Computed values

Task: estimate the DFT (PBEsol) result for hcp Ni (P63/mmc).
Answer: V/N 10.5 Å3/atom
Measurements on Ni (Fm-3m) find a volume of 10.94 Å³/atom (diffraction).

Task: estimate the EAM (force field) result for Fe₂Co₂Ni intermetallic (C2/m) (P = 5 GPa).
Answer: V/N 10.9 Å3/atom

Task: estimate the MACE-MPA-0 (machine-learned potential) result for iron nickel selenide (Fe₃Ni₃Se₈) (C2/m) ((001) plane strained biaxially by -4.5%).
Answer: V/N 15.9 Å3/atom

Task: estimate the DFT (PBEsol) result for Zn5S2Se2Te (I-4m2).
Answer: V/N 22.1 Å3/atom

Task: estimate the DFT (r2SCAN) result for lead zinc selenide (PbZnSe₂) (P3m1) (P = 2 GPa).
Answer: V/N 28.4 Å3/atom

Task: estimate the PET-OMat-S (machine-learned potential) result for Fe₂Au₃Ni₃ intermetallic (Pmmm).
Answer: V/N 13.9 Å3/atom

Q: What does DFT (PBEsol) give for Mg3Ag4In (R-3m) (-0.5% biaxial strain in the (0001) plane)?
A: The V/N is 17.8 Å3/atom.

Task: estimate the DFT (PBE) result for gray antimony (Sb).
Answer: V/N 32.5 Å3/atom
Measurements on it find a volume of 30.14 Å³/atom (diffraction).